First-principles data

As<sub>2</sub>MnO<sub>7</sub>Sr (P-1)
functional: r²SCAN
net magnetic moment μ: 0.00 μB/atom

CGaGeV (P3m1), at 4.5 GPa
functional: LDA
remark: doubtful
net magnetic moment μ: 0.03 μB/atom

Co2PtNi (Cmmm), -0.75% uniaxial strain along [001]
functional: vdW-DF-C09
net magnetic moment μ: 1.09 μB/atom

C<sub>6</sub>Cr<sub>2</sub>HfTa<sub>3</sub> (C2), spins alternating (001) planes
functional: r²SCAN
net magnetic moment μ: 0.00 μB/atom

2H-BaMnO3 (P63/mmc), spins ferromagnetic
functional: LAK
net magnetic moment μ: 0.60 μB/atom

Fe<sub>2</sub>MnNi<sub>2</sub> (P4/mmm), -2.25% uniaxial strain along [001]
functional: GGA-PBE
remark: doubtful
net magnetic moment μ: 1.34 μB/atom

HfVO4 (Cmmm)
functional: GGA-PBE
net magnetic moment μ: 0.17 μB/atom

CdF<sub>3</sub>H<sub>3</sub>Ti (Pmmm)
functional: rev-vdW-DF2
net magnetic moment μ: 0.05 μB/atom

cubic perovskite SrFeO3 (Pm-3m), spins ferromagnetic
functional: GGA-PBEsol
net magnetic moment μ: 0.69 μB/atom
experiment: SrFeO3 (Pm-3m): saturation moment per atom = 0.7 μB (in a saturating field, 4 K, pulsed-field magnetization along [111])

InMn<sub>2</sub>O<sub>6</sub>Sc (P-3m1), spins alternating (0001) planes
functional: r²SCAN
net magnetic moment μ: 0.00 μB/atom

AlCo<sub>3</sub> (P-3m1)
functional: GGA-PBEsol
remark: not the ground state
net magnetic moment μ: 1.01 μB/atom

CoFeNi<sub>2</sub> (Pmma), -1.6% biaxial strain in the (001) plane
functional: GGA-PBE
net magnetic moment μ: 1.35 μB/atom

NiAs-type chromium monotelluride (P6<sub>3</sub>/mmc), +5.4% shear strain between [1-100] and [0001]
functional: r²SCAN
net magnetic moment μ: 2.00 μB/atom
experiment: unstrained CrTe (P63/mmc): saturation moment per atom = 1.2 μB (extrapolated to 0 K)

MnO<sub>14</sub>P<sub>4</sub>V<sub>2</sub> (P-1)
functional: r²SCAN
net magnetic moment μ: 0.43 μB/atom

Co<sub>2</sub>MgO<sub>3</sub> (P3m1), at 16 GPa
functional: GGA-PBEsol
net magnetic moment μ: 0.85 μB/atom

Hf<sub>2</sub>O<sub>8</sub>TiV (C2/m), -2.4% biaxial strain in the (001) plane
functional: GGA-PBE
net magnetic moment μ: 0.08 μB/atom

OSm (Fm-3m)
functional: r²SCAN
net magnetic moment μ: 2.91 μB/atom

CrF<sub>6</sub>OSr<sub>2</sub> (Cc)
functional: r²SCAN
net magnetic moment μ: 0.20 μB/atom

Co<sub>2</sub>Mn<sub>3</sub>Ni<sub>7</sub> (P2/m), -1.6% biaxial strain in the (001) plane
functional: GGA-PBEsol
net magnetic moment μ: 1.08 μB/atom

ordered NaCrP<sub>0.25</sub>As<sub>0.75</sub> (Pmm2)
functional: GGA-PBEsol
net magnetic moment μ: 0.75 μB/atom

Fe<sub>2</sub>Mn<sub>2</sub>Ni<sub>5</sub>Pt (P4mm), -0.5% uniaxial strain along [001]
functional: r²SCAN+rVV10
net magnetic moment μ: 1.75 μB/atom

BaYAgCuO5 (P4mm), +1% biaxial strain in the (001) plane
functional: GGA-PBE
remark: doubtful
net magnetic moment μ: 0.06 μB/atom

MnFe2Co2Ni7 (Amm2)
functional: GGA-PBE
net magnetic moment μ: 1.35 μB/atom

MgCr<sub>2</sub>S<sub>4</sub> (magnesium thiochromite) (Fd-3m)
functional: GGA-PBEsol
net magnetic moment μ: 0.86 μB/atom

KCo2Se2 (I4/mmm), at 1.5 GPa
functional: GGA-PBE
net magnetic moment μ: 0.40 μB/atom

KNaFeF4 (I4mm), at 3 GPa
functional: GGA-PBEsol
net magnetic moment μ: 0.00 μB/atom

Cu<sub>3</sub>Fe (P4/mmm), -1.2% biaxial strain in the (001) plane
functional: GGA-PBEsol
net magnetic moment μ: 0.00 μB/atom

AsFeSY (P4/nmm), spins alternating (100) planes
functional: GGA-PBE
net magnetic moment μ: 0.00 μB/atom

L12 Fe<sub>3</sub>Pt, +2% biaxial strain in the (001) plane
functional: r²SCAN
net magnetic moment μ: 2.32 μB/atom
experiment: unstrained Fe3Pt (Cu3Au (L1_2) type, ordered, Pm-3m): saturation moment per atom = 2.2 μB (extrapolated to 0 K, magnetization)

NdMnO3 (Pm-3m)
functional: GGA-PBEsol
remark: not the ground state
net magnetic moment μ: 1.32 μB/atom

MnSe (manganese selenide) (R-3m)
functional: GGA-PBE
net magnetic moment μ: 0.00 μB/atom

Cr<sub>4</sub>Na<sub>3</sub>O<sub>8</sub> (Pmmn)
functional: r²SCAN
net magnetic moment μ: 0.73 μB/atom